DFT results

BaScZn2Ge2 (P-3m1) was studied in MACE-MPA-0 (machine-learned potential), where its cell volume per atom equals 22.4 Å³ per atom.
hexagonal TiHfCSb (P-6m2) was studied in DFT-r2SCAN, where its cell volume per atom equals 16.1 Å³ per atom.
Within DFT-r2SCAN, CaLaCu4 (Imm2) is found to have a cell volume per atom of 19.1 Å³ per atom.
cubic Tl4AsBi3 (P-43m) was studied in OFR2, where its cell volume per atom equals 37.5 Å³ per atom.
Within MS-B86bl, tetragonal Au2MgCa (P4/mmm) is found to have a cell volume per atom of 20.9 Å³ per atom.
tetragonal Al2CuSc (P4/mmm) was studied in DFT (LDA), where its cell volume per atom equals 15.3 Å³ per atom.
Experimentally, unstrained Mg3BN3 (P63/mmc) has a volume of 12.46 Å³/atom (diffraction). Within DFT-r2SCAN, hexagonal magnesium boron nitride (Mg3BN3) (P63/mmc) (biaxial ε_∥ = +0.8%, (10-10) plane) is found to have a cell volume per atom of 12.5 Å³ per atom.
hexagonal ordered Zr2CS0.5Se0.5 (P-6m2) was studied in DFT-PBEsol, where its cell volume per atom equals 15.5 Å³ per atom.